Calculated properties

DFT-HSE06 run on La2MnSn (R3m) (remark: not the ground state) finished: theoretical bandgap energy = 0.00 eV
CAM-B3LYP run on F (P63/m) finished: theoretical bandgap energy = 10.33 eV
DD-r²SCANH+SOC run on Y2Se3 (R-3c), on the lattice of Sc2Se3 finished: theoretical bandgap energy = 2.78 eV
DFT-HSE06 run on RuAl2 (Fddd), +0.75% uniaxial strain along [010] finished: theoretical bandgap energy = 0.59 eV [measured: unstrained RuAl2 (Fddd): band gap 0.3 eV (polycrystal, 95% dense, Arrhenius fit of resistivity above 500 K)]
DD-RSH-CAM run on palmierite-type strontium orthovanadate, (0001) in-plane biaxial strain of -1.2% finished: theoretical bandgap energy = 7.20 eV [measured: unstrained Sr3V2O8 (rhombohedral, R-3m): optical gap 3.85 eV (fundamental absorption boundary, optical absorption)]
r²SCAN+rVV10 run on Hf2PdIr (Fm-3m) finished: theoretical bandgap energy = 0.00 eV
r²SCAN+D3(BJ) run on ordered In0.5Ga0.5S0.75Se0.25 (R3m, #160), +2% (0001) biaxial strain, out-of-plane dimension fixed finished: theoretical bandgap energy = 0.97 eV
DFT-HSE06 run on NaRhS2 (P-3m1, #164) finished: theoretical bandgap energy = 2.11 eV